First-principles data

HSEsol gives a (11-20)-oriented surface of trigonal InGaAlAs3 (P3m1) (4.1 Å thick layer) a calculated E_g^dir of 2.499 eV.
HSE06 hybrid DFT gives the (010) surface of SnGe2Te3 (Cm) (4.3 Å film) a calculated E_g^dir of 1.094 eV.
PBE0@PBE gives trigonal InAl2P2As (P3m1) a calculated E_g^dir of 3.152 eV.
HSE06@PBE predicts that orthorhombic InBAsP (Pmn21) has a calculated E_g^dir of 0.823 eV.
DFT (PBE) gives the (100) surface of SnSiO4 (P-421m) (6.8 Å film) a calculated E_g^dir of 1.969 eV.
PBE0@PBE gives a (11-20)-oriented surface of trigonal lanthanum lutetium oxide (LaLuO3) (P3m1) (3.8 Å thick layer) a calculated E_g^dir of 5.353 eV. Experiment gives LaLuO3 (Pnma) an optical gap of 5.6 eV (at an unstated temperature, on a single crystal).
DFT (PBEsol) predicts that the (11-20) surface of SiSn (P3m1) (8.5 Å film, hydrogen-capped) has a calculated E_g^dir of 1.155 eV.
PBE0@PBE gives phenacite-type germanium(IV) nitride a calculated E_g^dir of 4.051 eV.
DFT (PBEsol) gives a (11-20)-oriented surface of trigonal ordered In0.5Ga0.5N (P3m1) (5.0 Å thick layer) a calculated E_g^dir of 0.620 eV. As measured, In0.5Ga0.5N (alloy, wurtzite, P63mc) has a band gap of 1.75 eV (film, 295 K, optical absorption).
DFT-LDA predicts that monoclinic silicon dioxide (SiO2) (P21) has a calculated E_g^dir of 5.507 eV. In experiments on SiO2 (P42/mnm), the optical gap is 8.75 eV (single crystal, 290 K, optical absorption threshold).
HSE03 predicts that a (11-20)-oriented surface of trigonal In2CS (P3m1) (3.8 Å thick layer) has a calculated E_g^dir of 2.118 eV.
HSE03 gives a (110)-oriented surface of NaCl-type lithium hydride (12.6 Å thick layer) a calculated E_g^dir of 3.717 eV.
PBE0@PBE predicts that monoclinic ordered In0.4Ga0.6As (C2) has a calculated E_g^dir of 1.348 eV. In experiments on In0.4Ga0.6As (alloy, F-43m), the band gap is 0.9 eV (polycrystal, direct, n-type, extrapolated to 0 K, optical absorption).
HSE06@PBE predicts that a (10-10)-oriented surface of hexagonal Mg3SeTe2 (P63mc) (3.9 Å thick layer) has a calculated E_g^dir of 3.404 eV.
HSE06 hybrid DFT predicts that the (11-20) surface of ScGaN2 (P3m1) (8.5 Å film) has a calculated E_g^dir of 2.815 eV.
DFT-LDA predicts that a (100)-oriented surface of orthorhombic ordered Ga0.2Al0.8P (Imm2) (5.8 Å thick layer) has a calculated E_g^dir of 0.527 eV.
r2SCAN meta-GGA predicts that a two-dimensional crystal of α-platinum(IV) oxide (P-3m1) (4-layer) has a calculated E_g^dir of 2.315 eV.
HSE06 hybrid DFT predicts that chalcopyrite copper gallium selenide (I-42d) has a calculated E_g^dir of 1.351 eV. Experiment gives it a band gap of 1.72 eV (chalcopyrite).
HSE06 hybrid DFT gives a (11-20)-oriented surface of trigonal rubidium hexafluorostannate (Rb2SnF6) (P-3m1) (9.3 Å thick layer) a calculated E_g^dir of 7.099 eV.
PBE0@PBE predicts that a two-dimensional crystal of orthorhombic ordered SnS1.5Se0.5 (Pmc21) (layer number N = 1) has a calculated E_g^dir of 2.585 eV.
HSE06@PBE gives a (110)-oriented surface of tetragonal ordered PbS0.8Te0.2 (I4/m) (13.4 Å thick layer) a calculated E_g^dir of 1.360 eV.
DFT (PBEsol) predicts that monoclinic Sc2AlN3 (C2/m) has a calculated E_g^dir of 0.474 eV.
HSE03 gives a (001)-oriented surface of tetragonal tin(II) fluoride (SnF2) (P41212) (10.6 Å thick layer) a calculated E_g^dir of 4.118 eV.
r²SCANh predicts that a (100)-oriented surface of tetragonal HfSi4C5 (I-4) (7.1 Å thick layer) (remark: doubtful: the step to a band edge, which was taken from another method's bands, may not hold here) has a calculated E_g^dir of 0.568 eV.